Simulation summary

MACE-MPA-0+D3(BJ) (machine-learned potential) gives trigonal Mg2AsCl [P3m1] (-2.4% (0001) biaxial strain) a cell volume per atom of 22.0 Å³/atom. PBE+D3(BJ) predicts that rhombohedral LaZrBr2 [R3m] (+1% biaxial (0001) strain at constant perpendicular cell length) has an average electron speed at the Fermi level of 0.970 10⁵ m/s, a total energy per atom referenced to zero strain of 1.437 meV/atom and an average in-plane stress (tensile positive) of 0.774 GPa. Experimentally, GaSb (F-43m) has a formation enthalpy of -41.9 kJ/mol. PBE+D3(BJ) predicts that GaSb [R-3m] (remark: doubtful: it includes the strain energy of another functional's geometry) has a formation enthalpy of 0.15 eV per atom. As measured, SiO2 (amorphous) has an electron mass of 0.5 m_e (film, tunnelling effective mass, thermally grown thin oxide, Fowler-Nordheim tunnelling). DFT-PBEsol gives alpha-quartz SiO2 [P3221] (+0.5% biaxial strain in the (0001) plane) a conduction-band effective mass of 0.50 m0. PET-OMat-S (machine-learned potential) gives monoclinic Zr3TiZnAl3 [Pm] (remark: without LO-TO splitting) a maximum zone-center phonon frequency (no LO-TO splitting) of 306 cm-1. PET-OMat-S (machine-learned potential) gives monoclinic ordered AlAs0.5Sb0.5 [Cm] (+1.6% (100) biaxial strain) a total energy per atom referenced to zero strain of 4.919 meV/atom and an average in-plane stress (tensile positive) of 1.827 GPa. DFT-PBE gives Mo4MnAs [P4/mcc] a formation enthalpy of 0.08 eV per atom. DFT-PBE predicts that hexagonal RhCo2 [P-6m2] (+2% strain along [0001], no Poisson relaxation) has a ⟨dNN⟩ of 2.541 angstrom, a shortest Rh–neighbor distance in the first coordination shell of 2.614 angstrom and a d_max from Rh to its first coordination shell of 2.658 angstrom. DFT (LDA) gives monoclinic HfSiC2 [Pm] a mean distance between the hafnium site and the 4 closest atoms of 2.178 angstrom. DFT (r2SCAN) gives rhombohedral ScGa2AlO6 [R3] a conduction-band effective mass of 0.39 m0. DFT (LDA) predicts that HfTa3Si4 [Pm] has a cell volume per atom of 15.1 Å³/atom. DFT-PBEsol gives Sr2CuO3 [Immm] (on the lattice of Ca2CuO3) an electronic density of states near the Fermi level (within about 0.2 eV) of 0.106 states/eV per atom. DFT (LDA) gives trigonal Sn2Si6C7Ge [P3m1] an electronic density of states near the Fermi level (within about 0.4 eV) of 0.110 states/eV per atom. DFT-PBEsol predicts that orthorhombic hafnium(IV) silicate [Fmmm] (-0.8% [010] uniaxial strain) has a conduction-band effective mass of 0.77 m0. PET-MAD-S 1.6 (machine-learned potential) gives HfGeSi [Fdd2] a K0 of 117 GPa. vdW-DF-C09 gives LaAg2In [Fm-3m] an electronic density of states near the Fermi level (within about 0.2 eV) of 0.393 states/eV per atom and an average electron speed at the Fermi level of 6.110 10⁵ m/s. GFN1-xTB (tight binding) gives hexagonal ordered W0.5Mo0.5Se2 [P-6m2] (+2% (0001) biaxial strain) a cell volume per atom of 20.0 Å³/atom. PET-MAD-S 1.6 (machine-learned potential) predicts that orthorhombic ordered Zr0.5Ti0.5O2 [Pmn21] (-1% (001) biaxial strain) has a total energy per atom referenced to zero strain of 1.098 meV/atom and an average in-plane stress (tensile positive) of -0.930 GPa. In experiments on C (Fd-3m), the shear modulus is 535 GPa (diamond, isotropic average), the Young's modulus is 1000 GPa (diamond, type IIa), the C11 is 1076 GPa (diamond, single crystal, 293 K, ultrasonic), the C12 is 124 GPa (diamond, single crystal, 298 K) and the C44 is 577.4 GPa (cubic, 298 K). DFT-PBEsol gives cubic diamond (carbon) a G_VRH of 527.6 GPa, a modulus of elasticity (Hill average) of 1139 GPa, an elastic tensor component C11 of 1071 GPa, an elastic tensor component C12 of 141.2 GPa and an elastic tensor component C44 of 574.0 GPa. PET-OMat-S (machine-learned potential) predicts that SrFe2SnO6 [P4/mmm] has an elastic tensor component C44 of 80.02 GPa. PET-OMAD-S (machine-learned potential) gives B7N6P [I-4m2] (+2.25% biaxial strain in the (001) plane) a cell volume per atom of 6.7 Å³/atom. DFT-PBE gives NbTa3O8 [C2/m] (remark: doubtful: it includes the strain energy of another functional's geometry) a formation enthalpy of -2.56 eV per atom. DFT-PBEsol gives orthorhombic MgCu2O3 [Cmc21] a density of 4.872 g cm⁻³, a ⟨dNN⟩ of 1.931 angstrom, a lattice parameter along the a axis of 3.256 angstrom, a unit-cell parameter b of 15.93 angstrom, a unit-cell edge length c of 5.240 angstrom and a mean distance between the copper site and the 4 closest atoms of 1.939 angstrom. DFT-PBEsol gives hexagonal CsLaTi2Se6 [P-6m2] (constrained to the CsLaZr2Se6 lattice) an electronic density of states near the Fermi level (within about 0.2 eV) of 0.325 states/eV per atom.